Simulation summary

[GGA-PBE] HgTe (P3221), (10-10) surface, 15.1 Å film: ionization potential = 5.16 eV [experimental value: HgTe (F-43m): ionisation energy 5.5 eV (photoelectric threshold)]
[WC] In6PAs3Sb2 (No. 156), V(As)^{0} (site 1 of 3), periodic cell with 36 atoms: density of states within about 0.4 eV of the Fermi level = 0.458 states/eV per atom
[DFT-LDA] Ga2AlAs3 (No. 156), As(i)^{0}, 24-atom simulation cell, with respect to the elemental phases (remark: doubtful: it includes the strain energy of another functional's geometry): formation energy = 3.16 eV
[r²SCAN] Nb2HfO6 (No. 136), V(Nb)^{0}, periodic cell with 36 atoms: mean outward shift of the defect site's first shell of neighbours = 0.136 Å, largest shift of a host atom = 0.293 Å
[GGA-PBEsol] manganese arsenide (MnAs) (No. 62), (001) slab, film thickness 6.0 Å: magnetic moment = 1.17 μB/atom
[WC] VTaC2 (No. 123), (110) slab, film thickness 8.6 Å: density of states within about 0.2 eV of the Fermi level = 0.548 states/eV per atom
[SevenNet-0 (machine-learned potential)] KAg3Se2 (C2/m): volume = 25.1 Å³/atom [experimental value: volume 23.98 Å³/atom (diffraction)]
[GGA-PBE] Al3Sn (No. 139), (100) slab, film thickness 4.3 Å: density of states within about 0.2 eV of the Fermi level = 0.424 states/eV per atom
[GGA-PBEsol] TiCuAl3 (No. 156), Ag(Cu), sublattice concentration 1/6: density of states within about 0.4 eV of the Fermi level = 0.574 states/eV per atom
[r²SCAN] wurtzite magnesia, O(i)^{0}, magnesium-rich, 36 atoms/cell (remark: doubtful: it includes the strain energy of another functional's geometry): formation energy = 7.04 eV
[r²SCAN] AuIn4 (No. 68): lattice constant a = 6.429 Å, lattice constant b = 12.07 Å, lattice constant c = 6.424 Å, density = 8.745 g/cm³, mean distance to the nearest neighbour = 2.860 Å, shortest distance between two atoms = 2.860 Å
[GGA-PBEsol] InAu3O2 (No. 166), (0001) slab, film thickness 6.8 Å: surface energy = 0.13 J/m2
[GGA-PBE] CoNiAl2, (110) film, about 10 Å thick: work function = 4.78 eV
[WC] BaNi2AsP (No. 107): density of states within about 0.2 eV of the Fermi level = 0.751 states/eV per atom
[rev-vdW-DF2] InGa2Se3 (No. 8): hole mass (harmonic mean over directions) = 0.123 m_e
[DFT-LDA] LaYTe6 (No. 38): formation energy = -1.04 eV/atom
[GGA-PBEsol] Y3GaAlN5 (Cm): lattice constant a = 10.62 Å, lattice constant b = 3.225 Å, lattice constant c = 8.043 Å, density = 5.816 g/cm³, mean distance to the nearest neighbour = 2.142 Å, β of the conventional cell = 116.0 °
[GGA-PBE] ordered Mg0.5Zn0.5SnO3 (No. 146): calculated band gap = 2.04 eV
[MACE-MPA-0 (machine-learned potential)] tantala (Ta2O5) (No. 65): volume = 14.2 Å³/atom [experimental value: Ta2O5 (Pmmm): volume 12.73 Å³/atom (diffraction)]
[GGA-PBE] ordered Sn0.25Ge0.75 (No. 156), (11-20) slab, H-capped slab of thickness 6.3 Å: surface energy relative to the bulk and H2 molecules = 0.317 J/m²
[r2SCAN+rVV10] ordered WS1.5Se0.5 (No. 8), 2D sheet, 1L (remark: doubtful): electron affinity = 4.00 eV
[DFT-LDA] IrPt (No. 166), (10-10) slab, film thickness 4.7 Å: work function = 5.97 eV
[r²SCAN] Mg3LiAu2 (No. 164) (remark: doubtful: it includes the strain energy of another functional's geometry): energy of mixing from MgAu and MgLi in the Pm-3m structure = -124.2 meV/atom
[PBE+D3(BJ)] HfSn2S5Se (No. 8): mean spacing of the layers = 5.878 Å
[DFT-LDA] YSc2In2N5 (Imm2), O substituting for N (site 1 of 5), 1 in 15: substitution energy = -2.58 eV
[PBE+rVV10L] Y2AsBr3 (No. 123), Sn(As), sublattice concentration 1/4 (remark: doubtful: it includes the strain energy of another functional's geometry): substitution energy = 1.09 eV
[GGA-PBE] D019 Fe3Ge (No. 194): calculated band gap = 0.00 eV
[DFT-LDA] 1T-platinum diselenide (No. 164) (remark: doubtful: it includes the strain energy of another functional's geometry): formation energy = -0.42 eV/atom
[r²SCAN] SnSeTe (No. 156), (11-20) slab, film thickness 4.1 Å (remark: doubtful: it includes the strain energy of another functional's geometry): surface energy = 0.35 J/m2
[HSE06@PBE] PbSi5C6 (P31m), (10-10) surface, 4.8 Å film: electron affinity = 5.03 eV
[optB88-vdW] BeNi, slab model of the (110) surface, with a thickness of about 11 Å: work function = 5.38 eV
[PET-OMAD-S (machine-learned potential)] Pb3Cd2Te5 (No. 12), (100) slab, film thickness 19.2 Å: surface energy = 0.36 J/m2